Calculated properties

crystal & symmetry & method & result & experiment \\
\hline
Zr₄C₂AsSe & P6̄m2 & MACE-MPA-0 (machine-learned potential) & elastic constant C44 96.90 GPa; Poisson's ratio (Hill average) 0.260; longitudinal speed of sound in a polycrystal 6.207 km/s; transverse speed of sound in a polycrystal 3.534 km/s; elastic Debye temperature 458.6 K & - \\
Al₄Ni₂Mn & R3̄m & PET-OMat-S (machine-learned potential) & elastic constant C44 72.07 GPa; Poisson's ratio (Hill average) 0.247; longitudinal speed of sound in a polycrystal 6.729 km/s; transverse speed of sound in a polycrystal 3.900 km/s; elastic Debye temperature 541.1 K & - \\
face-centered cubic platinum & - & r²SCAN & elastic constant C44 71.77 GPa; Poisson's ratio (Hill average) 0.398; longitudinal speed of sound in a polycrystal 4.038 km/s; transverse speed of sound in a polycrystal 1.663 km/s; elastic Debye temperature 225.1 K & C44 77 GPa (extrapolated to 0 K), Poisson's ratio 0.39, longitudinal speed of sound 3.96 km/s (polycrystal, 293 K), transverse speed of sound 1730 m/s (293 K), Debye temperature 240 K (low-temperature value) \\
Pd₄Mo & R3̄m & MACE-MPA-0 (machine-learned potential) & elastic constant C44 54.21 GPa; Poisson's ratio (Hill average) 0.345; longitudinal speed of sound in a polycrystal 4.723 km/s; transverse speed of sound in a polycrystal 2.295 km/s; elastic Debye temperature 308.9 K & - \\
In2Ga2Al3P7 & R3m & PET-MAD-S 1.6 (machine-learned potential) & elastic constant C44 36.93 GPa; Poisson's ratio (Hill average) 0.265; Vickers hardness (empirical estimate) 6.298 GPa; longitudinal speed of sound in a polycrystal 6.003 km/s; transverse speed of sound in a polycrystal 3.396 km/s; elastic Debye temperature 402.1 K & - \\
IrSc₂ & I4/mcm & PET-OMAD-S (machine-learned potential) & elastic constant C44 22.88 GPa; Poisson's ratio (Hill average) 0.351; longitudinal speed of sound in a polycrystal 4.326 km/s; transverse speed of sound in a polycrystal 2.074 km/s; elastic Debye temperature 258.1 K & - \\
L21 AlCu₂Ti & - & GGA-PBEsol & elastic constant C44 109.4 GPa; Poisson's ratio (Hill average) 0.311; longitudinal speed of sound in a polycrystal 6.077 km/s; transverse speed of sound in a polycrystal 3.184 km/s; elastic Debye temperature 448.2 K & - \\
RuCr₇ & I4/mmm & MACE-MPA-0 (machine-learned potential) & elastic constant C44 104.3 GPa; Poisson's ratio (Hill average) 0.266; longitudinal speed of sound in a polycrystal 6.755 km/s; transverse speed of sound in a polycrystal 3.814 km/s; elastic Debye temperature 549.6 K & - \\
In6NP4As & P3m1 & MACE-MPA-0 (machine-learned potential) & elastic constant C44 24.04 GPa; Poisson's ratio (Hill average) 0.322; Vickers hardness (empirical estimate) 3.968 GPa; longitudinal speed of sound in a polycrystal 4.486 km/s; transverse speed of sound in a polycrystal 2.301 km/s; elastic Debye temperature 261.9 K & - \\
Al₄MgLi₃ & P4̄m2 & PET-OMAD-S (machine-learned potential) & elastic constant C44 25.25 GPa; Poisson's ratio (Hill average) 0.328; longitudinal speed of sound in a polycrystal 6.062 km/s; transverse speed of sound in a polycrystal 3.067 km/s; elastic Debye temperature 400.5 K & - \\
Co₈Nb & I4/mmm & SevenNet-l3i5 (machine-learned potential) & elastic constant C44 116.5 GPa; Poisson's ratio (Hill average) 0.329; longitudinal speed of sound in a polycrystal 5.654 km/s; transverse speed of sound in a polycrystal 2.853 km/s; elastic Debye temperature 421.3 K & - \\
W2FePt9 & P4/mmm & PET-OMat-S (machine-learned potential) & elastic constant C44 112.1 GPa; Poisson's ratio (Hill average) 0.337; longitudinal speed of sound in a polycrystal 4.259 km/s; transverse speed of sound in a polycrystal 2.113 km/s; elastic Debye temperature 283.9 K & - \\